Computed values

Crystal, Space group, Case, Functional, Remark, Result, expt.
SSe3Sn2, -, "ultrathin sheet, on the lattice of Mo2SSe3", RPBE, doubtful, WF 5.4 eV, -
Nb3Se7TeW, #156, -, r2SCAN+D3(BJ), -, atomic volume 22 Å³ per atom, -
MoS2Se2V, #156, -, PBE, doubtful: it includes the strain energy of another functional's geometry, heat of formation -0.8 eV per atom, -
Mn2Ni4HgGe, R-3m, -, SevenNet-l3i5 (machine-learned potential), -, C11 205.9 GPa; C12 110.0 GPa; C13 81.39 GPa; C33 158.0 GPa; C44 25.39 GPa, -
Sb2Se2Te, -, ultrathin sheet, PET-OMAD-S (machine-learned potential), without LO-TO splitting, ω_max(Γ) 199 1/cm, -
MoSe2, -, ultrathin sheet, revPBE, -, average two-dimensional elastic modulus E2D 94.42 N/m, -
Fe2Ga6NiY, #59, -, PBE, -, maximum site-projected spin moment 1.860 Bohr magnetons, -
HfN5Ti2Zr2, #166, +1% uniaxial strain along [0001], PBEsol, -, calculated band gap 0.0 eV, -
AlAs4In3, #156, -, PBE, -, ρ 4.971 g/cc; mean distance to the closest neighbouring atom 2.601 Å; lattice parameter along the a axis 4.283 Å; c 14.11 Å; avg. 1NN shell distance (As site) 2.628 Å, -
IrNiPt2Si4, #6, -, MACE-MPA-0 (machine-learned potential), -, heat of formation -0.6 eV per atom, -
O3P4Si3Y2, #113, -, PBE, -, heat of formation -1.5 eV per atom, -
CoVCrO4, Imma, -, PBE+U, -, "calculated Eg sampled on the k-grid (possibly larger than the full-zone gap, set to 0 when less than 0.1 eV) 1.52 eV", -
LaO3Y, #156, +3% uniaxial strain along [11-20], PBEsol, -, strain energy per atom 2.700 meV atom⁻¹; axial stress under uniaxial loading (tensile positive) 2.227 GPa, -
cubic CdS, #216, -, PBEsol, -, atomic volume 25 Å³ per atom, volume = 24.81 Å³/atom (diffraction)
TiZr2VN4, P4mm, -, PBE, -, heat of formation -1.5 eV per atom, -
CoAg, P-6m2, -1% uniaxial strain along [11-20], EAM (force field), -, strain energy per atom 0.654 meV atom⁻¹; axial stress under uniaxial loading (tensile positive) -1.483 GPa, -
CuIn2PS2, I-4m2, at 6 GPa, PBEsol, -, lattice parameter along the a axis 3.929 Å; c 16.14 Å; ρ 5.175 g/cc; mean distance to the closest neighbouring atom 2.350 Å; minimum distance from In to its nearest neighbors 2.451 Å; maximum first-shell In–neighbour separation r_max 2.460 Å, -
BaN2, I4/mmm, -, PET-OMAD-S (machine-learned potential), -, heat of formation -0.7 eV per atom, BaN2 (C2/c): formation enthalpy = -0.594 eV/atom
Ba3Ti2SnO9, P4/mmm, at 4 GPa, optB88-vdW, doubtful, orientationally averaged effective hole mass (harmonic average) 1.199 m₀, -
As4Ga4PSb, #8, -, PBEsol+D3, -, heat of formation -0.1 eV per atom, -
BaCdSb2, #139, -4.5% biaxial strain in the (001) plane, PBEsol, -, strain energy per atom 40.69 meV atom⁻¹; average in-plane stress (tensile positive) -5.000 GPa, -
W2N, P-31m, -2% biaxial strain in the (0001) plane, PBE, -, strain perpendicular to the (0001) plane 3.245 %, -
Co2Ni3Tb, #65, -1% biaxial strain in the (100) plane, PBEsol, -, atomic volume 13 Å³ per atom, -
GeNi2Pt2Si3, #6, +1.6% biaxial strain in the (100) plane, PBEsol, -, density of states within about 0.2 eV of the Fermi energy 0.361 states/eV per atom; average in-plane stress (tensile positive) 3.305 GPa, -
Al2GaN2P, #4, +1% uniaxial strain along [100], GLLB-SC, -, electron effective mass 0.26 m₀, -
LuNbO4, P-4m2, at 16 GPa, PBEsol, doubtful, electron effective mass 0.54 m₀, -
AsNb2P3Ta2, #25, "+2.4% uniaxial strain along [100], other dimensions held", r2SCAN+rVV10, -, calculated band gap 0.0 eV, -
Pb3HgMgTe5, R3m, at 2 GPa, PBE, -, lattice parameter along the a axis 4.442 Å; c 54.41 Å; ρ 7.955 g/cc; mean distance to the closest neighbouring atom 3.098 Å; minimum distance from Pb to its nearest neighbors 3.193 Å; maximum first-shell Pb–neighbour separation r_max 3.252 Å, -
CdCrO4, #141, -, RPBE, -, heat of formation -1.5 eV per atom, -
Ag2Ga, #189, -, r2SCAN+rVV10, doubtful, density of states within about 0.2 eV of the Fermi energy 0.284 states/eV per atom, -
CsI3Pb, #221, on the lattice of CsPbBr3, PBE+D3, -, calculated band gap 0.4 eV, -
IrPtSi2, #26, +5.4% shear strain between [010] and [100], PBEsol, -, mean distance to the closest neighbouring atom 2.389 Å; minimum distance from Si to its nearest neighbors 2.374 Å; maximum first-shell Si–neighbour separation r_max 2.912 Å, -